MgHgMn2Te4 [R3m] was studied in HSE12s (remark: not the ground state), where its volume per atom equals 34.0 A^3/atom.
Within PET-OMat-S (machine-learned potential), Hg2Cd2SSe2Te [Amm2] is found to have a volume per atom of 30.9 A^3/atom.
CuMgBa [P4/nmm] (+1% biaxial strain in the (001) plane) was studied in PET-OMAD-S (machine-learned potential), where its volume per atom equals 30.3 A^3/atom.
Within DFT (PBEsol), ZnPd4Co [P4/mmm] is found to have a volume per atom of 13.7 A^3/atom.
Within PBEsol+U, RaSrCaFeSe6 [F-43m] is found to have a volume per atom of 27.2 A^3/atom.
ScH3 [R-3c] (at 10 GPa) was studied in DFT (r2SCAN), where its volume per atom equals 8.7 A^3/atom.
Within PET-OMat-S (machine-learned potential), PbPt2Y [P63/mmc] is found to have a volume per atom of 21.5 A^3/atom.
GeHf4S7Se3 [P3m1] was studied in rev-vdW-DF2, where its volume per atom equals 22.4 A^3/atom.
Sc4As2Se3 [C2/m] (+3% uniaxial strain along [010]) was studied in DFT (r2SCAN), where its volume per atom equals 23.7 A^3/atom.
Ga7Ti [Fm-3m] (-0.5% biaxial strain in the (001) plane) was studied in HSEsol, where its volume per atom equals 16.2 A^3/atom.
GaInZn2MgO6 [Pm] was studied in DFT (r2SCAN), where its volume per atom equals 11.9 A^3/atom.
beta-cristobalite-type GeO2 [I-42d] was studied in rev-vdW-DF2, where its volume per atom equals 15.9 A^3/atom. Experiment gives GeO2 (P42/mnm) a volume of 9.26 Å³/atom (diffraction).
Within r2SCAN+D3(BJ), AgF2 [Immm] (+3% biaxial strain in the (010) plane) is found to have a volume per atom of 13.9 A^3/atom. Experiment gives unstrained AgF2 (Pbca) a volume of 13.80 Å³/atom (diffraction).
PtPd2Cu9 [P4/mmm] (-2% uniaxial strain along [100]) was studied in PET-OMat-S (machine-learned potential), where its volume per atom equals 12.8 A^3/atom.
Zr3TiCo4Ge4 [Pm] was studied in DFT (PBEsol), where its volume per atom equals 14.6 A^3/atom.
ordered Mg0.5Zn0.5O [C2/m] (-3% biaxial strain in the (001) plane) was studied in PET-MAD-S 1.6 (machine-learned potential), where its volume per atom equals 9.1 A^3/atom.
PtV [P4/nmm] was studied in r2SCAN-L, where its volume per atom equals 14.7 A^3/atom. In experiments on PtV (P4/mmm), the volume is 14.08 Å³/atom (diffraction).
Sc4AsSb2Bi [P2/m] (at 1.5 GPa) was studied in PET-MAD-S 1.6 (machine-learned potential), where its volume per atom equals 24.1 A^3/atom.
Within hybrid DFT (HSE06), Rh6Ru2Cr [C2/m] (+2.4% biaxial strain in the (001) plane) is found to have a volume per atom of 13.6 A^3/atom.
Within DFT (r2SCAN), CoFeCl3I [P1] is found to have a volume per atom of 29.3 A^3/atom.
BaZnBi2 [I4/mmm] was studied in DFT (r2SCAN), where its volume per atom equals 32.4 A^3/atom.
Within MS-PBEl, AlWV [P3m1] is found to have a volume per atom of 14.7 A^3/atom.
Within SOGGA, InZnAgSe3 [Cm] is found to have a volume per atom of 25.3 A^3/atom.
Cu2Pt5Zr [I4/mmm] was studied in DFT (PBEsol), where its volume per atom equals 14.6 A^3/atom.
Hf2CaBa3S8 [P-3m1] was studied in DFT (r2SCAN), where its volume per atom equals 29.7 A^3/atom.
Cu4NiIr5 [P3m1] was studied in DFT (PBEsol), where its volume per atom equals 12.9 A^3/atom.
Within MACE-MPA-0 (machine-learned potential), CrNb5 [P4/mmm] is found to have a volume per atom of 17.1 A^3/atom.
SnWS3Se [R3m] was studied in rVV10, where its volume per atom equals 21.6 A^3/atom.
Within PET-OMAD-S (machine-learned potential), SnPdTa6 [P3] is found to have a volume per atom of 17.5 A^3/atom.
Within DFT (r2SCAN), AuNb [P4/mmm] is found to have a volume per atom of 17.4 A^3/atom.
Within DFT (PBEsol), ZnSbAs [P3m1] is found to have a volume per atom of 20.9 A^3/atom.
AuAgV4S8 [Cm] (at 1.5 GPa) was studied in DFT (PBEsol), where its volume per atom equals 18.1 A^3/atom.